Calculated properties

formula & space group & case & theory & remark & result & experiment \\
\hline
ZrRuB & P-62m, No. 189 & - & r2SCAN & - & bulk modulus 236 GPa & - \\
MnOsAs & P-62m, No. 189 & - & PBE & - & largest atomic moment 3.43 μB; magnetisation 0.00 T; size of the spin polarisation at Fermi level 0.0 %; lead of parallel spins over the best other order -20 meV per magnetic atom & - \\
YAlB₄ & Cmmm, No. 65 & - & r2SCAN & - & bulk modulus 182 GPa & - \\
K₃CrO₄ & I-42m, No. 121 & - & r2SCAN+U & - & volume 18.2 Å³ per atom & - \\
TiIrBe₂ & Fm-3m, No. 225 & - & PBE & - & magnetic moment 0.00 μB per atom & - \\
Hf₆FeTe₂ & P-62m, No. 189 & - & r2SCAN & - & density 12.51 g/cm³; energy above competing phases 28 meV/atom; cohesive energy 5.67 eV/atom; states at Fermi level 0.51 per eV per atom & - \\
Ag₂BaTe₂ & Pnma, No. 62 & - & r2SCAN & - & formation energy -0.93 eV per atom & - \\
Mg(ClO4)2 & C2/m & - & r2SCAN & - & magnetic moment 0.00 μB per atom & - \\
tetragonal PbVO₃ & - & - & r2SCAN+U+rVV10 & - & volume 13.2 Å³ per atom & volume = 13.49 Å³/atom (293 K, diffraction) \\
Ti₃Ni₃GaSi₂ & P-62m, No. 189 & - & r2SCAN & - & magnetic moment 0.00 μB per atom & - \\
Ca₂MnWO₆ & R3, No. 146 & - & r2SCAN+U & - & largest atomic moment 4.13 μB; magnetisation 0.00 T; lead of parallel spins over the best other order -5 meV per magnetic atom & Ca2MnWO6 (P21/c): ordered moment = 4.91 μB (for Mn, 1.9 K, neutron powder diffraction) \\
Ti₂SeS₃ & Pm, No. 6 & - & HSE06 & - & computed least direct gap 0.48 eV & - \\
CoNiBe₂ & Fm-3m, No. 225 & - & LDA & - & formation energy -0.47 eV per atom & - \\
Tl3PrTe4 & R-3m & - & r2SCAN & - & energy above competing phases 47 meV/atom; states at Fermi level 0.28 per eV per atom & - \\
Cs₂NiSb₂ & Ibam, No. 72 & - & r2SCAN & the magnetic order is undecided & largest atomic moment 0.03 μB; magnetisation 0.01 T; size of the spin polarisation at Fermi level 26 % & - \\
WRe₂C & P3m1, No. 156 & - & r2SCAN & - & magnetic moment 0.00 μB per atom & - \\
Na₂LiScSb₂ & P-4m2, No. 115 & - & r2SCAN & - & formation energy -0.79 eV per atom & - \\
K₂Tl₄Cu₃Cl₁₀ & Pmm2, No. 25 & - & r2SCAN & the magnetic order is undecided & magnetic moment 0.05 μB per atom & - \\
CoH₃TeO₆ & P6₃, No. 173 & compare: mixture & LDA against the same mixture & - & energy in LDA above the mixture of its competing phases 24 meV per atom & - \\
KIrS2 & P63/mmc & - & r2SCAN+rVV10 & - & density 6.22 g/cm³; cohesive energy 4.54 eV/atom & - \\
RbFe₂F₆ & Fd-3m, No. 227 & - & r2SCAN+rVV10 & - & density 3.75 g/cm³; cohesive energy 4.49 eV/atom; states at Fermi level 0.86 per eV per atom & - \\
PbNd₂O₂ & I4/mmm, No. 139 & - & r2SCAN & - & density 7.62 g/cm³; energy above competing phases -33 meV/atom; states at Fermi level 0.33 per eV per atom & - \\
orthorhombic LaRhO₃ & - & - & r2SCAN & - & bulk modulus 191 GPa & - \\
Ca₃Pa₂Si₁₀ & R-3m, No. 166 & - & r2SCAN & - & largest atomic moment 0.66 μB; magnetisation 0.00 T; size of the spin polarisation at Fermi level 0.0 %; lead of parallel spins over the best other order -8 meV per magnetic atom & - \\